{"compound": "AlLa₃O₆", "space_group": "R32", "method": "SevenNet-l3i5 (machine-learned potential)", "bulk modulus B0 [GPa]": 112}
{"compound": "Cu₃Sr₂O₄Cl₂", "space_group": "I4/mmm", "method": "LDA", "density of electronic states g(E) within roughly 0.4 eV on either side of the Fermi level [states/eV per atom]": 0.277, "spin polarisation in the vicinity of the Fermi level [%]": 5.73, "highest spin magnetic moment among all atomic sites [μB]": 0.301, "expt.": "ordered moment = 0.4 μB (single crystal, for Cu, 10 K, neutron diffraction)"}
{"compound": "VNi3Te8", "system": "sheet, +2.25% biaxial strain in its plane", "method": "r2SCAN", "WF [eV]": 4.72}
{"compound": "PtHfSi₂", "space_group": "Pmn2₁", "system": "(100) plane strained biaxially by +1.5%", "method": "PET-OMat-S (machine-learned potential)", "V/N [Å3/atom]": 15.9}
{"compound": "Zn₂PCl", "space_group": "P3m1", "system": "(0001) plane strained biaxially by -0.75%", "method": "PBEsol+D3(BJ)", "V/N [Å3/atom]": 20.4}
{"compound": "MAX-phase GaTa₂C", "method": "PBEsol", "E_form [eV atom⁻¹]": -0.60}
{"compound": "IrCo2Cu2Al10", "space_group": "P4mm", "system": "+3% biaxial strain in the (001) plane", "method": "rSCAN", "calculated band gap [eV]": 0.00}
{"compound": "ordered Cd₀.₅Zn₀.₅S", "space_group": "P3m1", "system": "+1% uniaxial deformation along [112̄0]", "method": "Stillinger-Weber (force field)", "strain-induced change in total energy [meV per atom]": 0.759, "uniaxial normal stress (compression negative) [GPa]": 1.101}
{"compound": "Ni₄FeMn₃", "space_group": "P4/mmm", "system": "(001) plane strained biaxially by -2%", "method": "PBEsol", "strain component in the direction normal to (001) [%]": 3.252}
{"compound": "Li4HgGeO4", "space_group": "C2/m", "method": "PBE+D3(BJ)", "density of electronic states g(E) within roughly 0.2 eV on either side of the Fermi level [states/eV per atom]": 0.164}
{"compound": "NiPt₃Si₄", "space_group": "Pm", "system": "(001) plane strained biaxially by -2%", "method": "revPBE", "density of electronic states g(E) within roughly 0.2 eV on either side of the Fermi level [states/eV per atom]": 0.290}
{"compound": "YB3O6", "space_group": "Ibam", "system": "-1.2% biaxial strain in the (100) plane", "method": "r2SCAN", "V/N [Å3/atom]": 9.6}
{"compound": "cubic zinc sulphide", "system": "(001) plane strained biaxially by +0.8%", "method": "LDA", "electron band mass [m₀]": 0.17, "expt.": "unstrained ZnS (cubic, F-43m): electron mass = 0.34 m_e"}
{"compound": "Nb₂SrPb₃O₉", "space_group": "P3̄m1", "system": "in the Ba₃SrNb₂O₉ lattice", "method": "PBEsol", "mean NN distance [Å]": 2.105, "average distance from the Pb site to the atoms in its nearest-neighbour shell [Å]": 2.846}
{"compound": "In4Te2SeS", "space_group": "P3m1", "method": "PET-OMat-S+D3(BJ) (machine-learned potential)", "E_form [eV atom⁻¹]": -0.39}
{"compound": "wurtzite indium phosphide", "system": "under 1 GPa", "method": "GFN1-xTB (tight binding)", "remark": "without LO-TO splitting", "highest phonon wavenumber at q = 0 (without LO–TO splitting) [cm-1]": 344, "expt.": "InP (zinc blende (B3), F-43m) at ambient pressure: highest zone-centre phonon = 306.9 cm⁻¹ (confocal micro-Raman)"}